Calculated properties

We ran r²SCAN on Cd2Hg3Te5 (space group I-4m2, tetragonal) and found that its average volume per atom is 35 Å3/atom.
When Ta5W4Mo (space group P4/mmm, tetragonal) (under uniaxial strain of +1.5% in the [110] direction) is calculated with EAM (force field), the average volume per atom is 17 Å3/atom.
In the lab, C14H10Br4FeS9 (P-1) at ambient pressure shows a volume of 16.32 Å³/atom (296 K, diffraction). When C14H10Br4FeS9 (space group P-1, triclinic) (at p = 2 GPa) is calculated with rVV10, the average volume per atom is 14 Å3/atom.
When Ca2Cu2ZnO2S2 (space group I4/mmm, tetragonal) is calculated with PBEsol, the average volume per atom is 14 Å3/atom.
When TiPt3 (P-3m1) is measured, the volume is 14.61 Å³/atom (diffraction). We ran PBEsol on D024 TiPt3 and found that its average volume per atom is 15 Å3/atom.
When MgNi5 (space group Cmmm) is calculated with PBEsol, the average volume per atom is 11 Å3/atom.
When TaV6 (space group I4/mmm) is calculated with HSE06, the average volume per atom is 14 Å3/atom.
Experiment gives unstrained Ti4AlN3 (P63/mmc) a volume of 11.33 Å³/atom (diffraction). When Ti4AlN3 (space group P63/mmc) (+3% biaxial strain in the (10-10) plane) is calculated with HSE06, the average volume per atom is 12 Å3/atom.